r2SCAN+U run on CoVO4 (Cc) finished: density = 5.16 g/cm³
r²SCAN run on Be6TiGe2O12 (P-1) finished: formation energy = -2.67 eV per atom
r²SCAN run on LiGaGe2N4 (I-42m) finished: Debye mean of the sound speeds = 4.83 km/s, highest sound speed in any direction = 8.42 km/s, lowest sound speed in any direction = 3.05 km/s, acoustic impedance of a polycrystal = 40.6 MRayl, least lattice thermal conductivity at 300 K by Cahill's model = 1.43 W/(m K)
r2SCAN+rVV10 run on oxygen difluoride(122) surface (Aea2) finished: surface energy = 0.09 J/m²
an optimally tuned hybrid (PBE-based) run on CaAl2O4 (R3) finished: calculated excess of the least direct gap over the band gap, by the optimally tuned hybrid = 0.19 eV, tuned share of exact exchange at short range = 37.0 %, spread of the Wannier function that it's tuned on = 0.92 Å²
the Bethe-Salpeter equation for an X-ray absorption spectrum (on r2SCAN's bands) run on nitrosonium hexafluoroarsenate (Pa-3), element: O finished: cross-section at the first peak of the O K edge by the Bethe-Salpeter equation = 10.43 Mb
r²SCAN run on Ba4Al6O13 (I-43m) finished: magnetic moment = 0.00 μB per atom
r²SCAN run on Ba4La2Zn (I4/mmm) finished: volume = 48.9 Å³ per atom
r²SCAN run on Y2Au6Cd (Immm) finished: volume = 20.2 Å³ per atom
r²SCAN run on nickel orthosilicate (Fd-3m) finished: formation energy = -1.96 eV per atom; vs experimental value: formation enthalpy -1390 kJ/mol (powder, 298.15 K)
r²SCAN run on Cs7Ag4 (P3) finished: magnetic moment = 0.00 μB per atom
r²SCAN run on Sc3HfSi4O13N (C2/m) finished: energy above competing phases = 38 meV/atom
r²SCAN run on Al2Ti3Si2O13 (P31m) finished: density = 3.49 g/cm³, energy above competing phases = 80 meV/atom, cohesive energy = 6.53 eV/atom
r2SCAN+rVV10 run on Cd2Sn2Sb3P (C2) finished: formation energy = -0.06 eV per atom
r²SCAN run on Ag2ZnTiSe4 (I-42m), (001) surface finished: ionization energy = 5.72 eV
r²SCAN run on CuF2 (P42/mnm), (310) surface finished: surface energy = 0.31 J/m²
r²SCAN run on ZnBe3Se4 (P-43m) finished: volume = 18.5 Å³ per atom
r2SCAN+rVV10 run on K2PdPt3S6(0001) surface (R-3m) finished: surface energy = 0.29 J/m²
r2SCAN+rVV10 run on Cs5AgSi3Te9 (P213) finished: density = 4.30 g/cm³, energy above competing phases = 67 meV/atom, cohesive energy = 3.11 eV/atom
G0W0@r2SCAN run on Pd2HfS6 (P-3m1) finished: complexity factor of the electrons by G0W0 = 9.6, electron mass by G0W0, in the lightest direction = 0.49 mₑ, electron mass by G0W0, in the heaviest direction = 4.32 mₑ, assured complexity factor of the electrons by G0W0 = 8.8, assured density-of-states mass of the electrons by G0W0 = 2.95 mₑ
r2SCAN, for the best-conducting or the mean polarisation run on Mg3Cu8Sn (R3m) finished: energy of the lowest plasmon for the best-conducting or the mean polarisation = 12.91 eV
r²SCAN run on MgZr3N4 (P63/mmc) finished: phonon-limited resistivity at 300 K = 71.5 μΩ cm
r²SCAN run on CuBe2AlS4 (I-4), temperature: 300, grain: 20 finished: lattice thermal conductivity along c at 300 K by the Boltzmann equation in r2SCAN = 15.63 W/(m K)
r²SCAN run on Lu4Ir7As6 (Im-3m) finished: magnetic moment = 0.00 μB per atom